Calculated properties

tin selenide SnSe, 2D slab, at the lattice parameters of GeSe by PET-OMat-S (machine-learned potential) (remark: without LO-TO splitting) → top zone-centre optical mode 180 cm^-1
4H-CSi, +2.4% biaxial strain in (0001), no Poisson relaxation by GFN1-xTB (tight binding) → calculated bandgap 2.4 eV; vs experimental value: unstrained CSi (4H, P63mc): band gap 3.26 eV (300 K)
SnGeSi in P3m1, +2.4% uniaxial strain along [0001] by MS2 → calculated bandgap 0.0 eV
high quartz (O2Si), (0001) plane strained biaxially by +3% by DFT (PBE) → strain along the (0001) plane normal -3.677 %
lanthanum ruthenium silicide LaRu3Si2 in P6/mmm, (10-10) plane strained biaxially by +1% by PET-OMat-S (machine-learned potential) → strain energy per atom 3.227 meV/atom, avg. in-plane stress (+ = tension) 2.935 GPa
gallium aluminum nitride Ga3AlN4 in R-3m by DFT (PBEsol) → C33 554.1 GPa, C44 141.5 GPa, Hill-averaged Poisson ratio 0.219, longitudinal wave speed cL in a polycrystal 8.331 km s⁻¹, transverse elastic wave velocity in the polycrystal 4.995 km s⁻¹, Debye temperature derived from elastic moduli 787.6 K
AsErLaP in R3m, +1% [0001] uniaxial strain by DFT (PBE) → average electron speed at the Fermi level 1.210 10⁵ m/s, maximum local spin moment 2.726 μ_B, strain energy per atom 0.637 meV/atom, applied uniaxial stress (σ > 0 for tension) 0.775 GPa
Bi2Ga2InP in I-4m2, (001) plane strained biaxially by -3% by PET-OMAD-S (machine-learned potential) → V/N 28 Å^3/atom
PbFCl-type BaClF by PET-OMat-S (machine-learned potential) → minimum optical phonon frequency ω_min at the Γ point (imaginary modes negative) 76.98 cm^-1
barium lead tin oxide BaPbSn2O6 in P4/mmm, (001) plane strained biaxially by -0.8% by DFT (PBE) → strain along the (001) plane normal 0.529 %
zirconium selenide ZrSe2 in P42/nmc by GW (G0W0 from PBE) → calculated minimum direct band gap 1.081 eV; vs experimental value: ZrSe2 (P-3m1): smallest direct gap 1.61 eV
hafnium zirconium titanium nitride HfZrTiN3 in P3m1, (0001) plane strained biaxially by +1.2% by DFT (PBEsol) → V/N 11 Å^3/atom
cubic AsB by r2SCAN meta-GGA → total (electronic + ionic) dielectric constant 9
AlAs2B in R3m, -1.5% [0001] uniaxial strain by DFT-LDA → V/N 18 Å^3/atom
tungsten molybdenum sulfide WMoS4 in Cm, (100) plane strained biaxially by -2.4% by r2SCAN+D3(BJ) → lattice constant a 15.34 Å, b-axis lattice constant 3.095 Å, unit-cell parameter c 10.72 Å, calculated density 6.545 g/cm3, ⟨dNN⟩ 2.385 Å, shortest bond length from Mo to its first coordination sphere 2.382 Å
lead scandium niobium oxide Pb2ScNbO6 in Amm2, at the lattice parameters of Pb2InNbO6 by HSE06 hybrid DFT → calculated bandgap 3.9 eV; vs experimental value: unstrained Pb2ScNbO6 (alloy, Pm-3m): band gap 3.2 eV (optical absorption edge)
GeO4Zr in Cmmm by WC → average electron effective mass 0.34 mₑ
Rh by r2SCAN meta-GGA → C44 199.3 GPa; vs experimental value: C44 184 GPa (fcc, 300 K)
Sb2Te3, 2D slab by r2SCAN meta-GGA → calculated minimum direct band gap 0.936 eV
AlAs6In4Sb in C222 by PET-OMAD-S (machine-learned potential) → minimum optical phonon frequency ω_min at the Γ point (imaginary modes negative) 32.32 cm^-1
sodium arsenide Na3As in Fm-3m by DFT (PBE) (remark: without LO-TO splitting) → top zone-centre optical mode 174 cm^-1
Rh-Co-Cu-Ni compound RhCoCuNi in Pmm2, Pmm2-type order, 50% pairs of dissimilar atoms by DFT (PBE) → D(E) averaged from about 0.4 eV below to about 0.4 eV above EF 1.288 states/eV per atom, spin polarisation in the vicinity of the Fermi level -52.02 %, maximum local spin moment 1.897 μ_B
NbSbTe4 in P-6m2, 4 GPa by PBE+D3(BJ) → V/N 25 Å^3/atom
Au3Ag3In2 in Pmm2 by DFT (PBE) → D(E) averaged from about 0.2 eV below to about 0.2 eV above EF 0.258 states/eV per atom